EAM (force field) predicts that CsCl-type CoFe has a volume of 11.4 Å³/atom. Measurements on it find a volume of 11.66 Å³/atom (diffraction).

LDA gives tetragonal Ag3 Br1 Cr1 O4 (P4/nmm) a volume of 15.1 Å³/atom.

rVV10 gives W2Nb2SeS3Te4 (P3m1) a volume of 23.6 Å³/atom.

r2SCAN gives trigonal La-Mg-In compound LaMg2In9 (P-3m1) a volume of 25.4 Å³/atom.

PBE predicts that rocksalt scandium monosulfide (Fm-3m) has a volume of 17.7 Å³/atom. As measured, it has a volume of 17.23 Å³/atom (diffraction).

MEAM (force field) predicts that PtCu2 (Immm) has a volume of 13.0 Å³/atom.

LDA predicts that cubic ordered Ba0.5Sr0.5 (Pm-3m) has a volume of 51.0 Å³/atom.

PET-OMat-S (machine-learned potential) gives orthorhombic Cd1 S3 Te1 Zn3 (Pmm2) a volume of 23.8 Å³/atom.

SevenNet-0 (machine-learned potential) gives tetragonal hafnium zirconium titanium oxide (HfZr2TiO8) (I-4) a volume of 11.3 Å³/atom.

PET-OMat-S (machine-learned potential) gives L10 CuNi a volume of 11.2 Å³/atom.

MACE-MPA-0 (machine-learned potential) predicts that rhombohedral yttrium orthoaluminate (R32) has a volume of 11.7 Å³/atom. When YAlO3 (P63/mmc) is measured, the volume is 12.34 Å³/atom (diffraction).

rev-vdW-DF2 gives LiFeI4 (C2/m) a volume of 30.8 Å³/atom.